DFT results

Formula	Space group	Case	Functional	Result	observed
LaPdIn4Ga2	P4/mmm, tetragonal	point defect H_i^0, supercell of 32 atoms	HSE06	electronic density of states near the Fermi level (within about 0.4 eV) 0.239 states/eV per atom	-
Ti8Sn	I4/mmm, tetragonal	point defect Va_Ti^0 (next to 1 Sn and 11 Ti), supercell of 27 atoms	GGA-PBEsol	electronic density of states near the Fermi level (within about 0.4 eV) 1.351 states/eV per atom	-
Ca3PdGa3Ge2	P31m	Al substituting for Ge, 1 in 6	GGA-PBEsol	electronic density of states near the Fermi level (within about 0.4 eV) 0.387 states/eV per atom	-
SrPtAl2	R-3m, rhombohedral	point defect Va_Sr^0, supercell of 32 atoms	r²SCAN+rVV10	electronic density of states near the Fermi level (within about 0.4 eV) 0.448 states/eV per atom	-
SrPdIn4	P2_1/m, monoclinic	-	HSE12	electronic density of states near the Fermi level (within about 0.4 eV) 0.322 states/eV per atom	-
CoNiInSb	Pmma, orthorhombic	point defect In_Sb^0, supercell of 32 atoms	r²SCAN	electronic density of states near the Fermi level (within about 0.4 eV) 0.551 states/eV per atom; spin polarization P close to the Fermi level -19.59 %; total spin moment ms of the cell 8.403 Bohr magnetons; maximum spin magnetic moment on a single atom 1.308 Bohr magnetons	-
Ge3C2	Imm2	neutral H interstitial, 30-atom cell	GFN1-xTB (tight binding)	electronic density of states near the Fermi level (within about 0.4 eV) 0.098 states/eV per atom	-
Y2IrRh3Ge4	P-4m2, tetragonal	point defect Va_Y^0, supercell of 30 atoms	r²SCAN	electronic density of states near the Fermi level (within about 0.4 eV) 0.414 states/eV per atom	-
delafossite CuFeO2	R-3m	-	PBEsol+SOC	electronic density of states near the Fermi level (within about 0.4 eV) 0.820 states/eV per atom; maximum spin magnetic moment on a single atom 3.643 Bohr magnetons; magnitude of the largest atomic orbital magnetic moment 0.036 Bohr magnetons	ordered moment 4.4 μB (for Fe, by neutron diffraction)
Hf6NbC7	R-3m, rhombohedral	point defect Va_C^0 (site 3 of 4), supercell of 42 atoms	OFR2	electronic density of states near the Fermi level (within about 0.4 eV) 0.201 states/eV per atom	-
BaIrSnGe	P4/nmm, tetragonal	-	SOGGA	electronic density of states near the Fermi level (within about 0.4 eV) 0.435 states/eV per atom	-
AgInSe2	R-3m	-	HSE06	electronic density of states near the Fermi level (within about 0.4 eV) 0.216 states/eV per atom	-
WTiMo2Se8	Pmm2	-	rVV10	electronic density of states near the Fermi level (within about 0.4 eV) 0.401 states/eV per atom	-
UGa3	Pm-3m, cubic	point defect Pb_Ga, substitution level 1/24	rVV10	electronic density of states near the Fermi level (within about 0.4 eV) 1.026 states/eV per atom; total spin moment ms of the cell 0.000 Bohr magnetons; maximum spin magnetic moment on a single atom 2.103 Bohr magnetons	-
Nb7Ru6B8	P6/m	-	optB88-vdW	electronic density of states near the Fermi level (within about 0.4 eV) 0.407 states/eV per atom	-
TiIrRhIn	I-4m2, tetragonal	point defect Mg_In, substitution level 1/8	HSE06	electronic density of states near the Fermi level (within about 0.4 eV) 0.221 states/eV per atom	-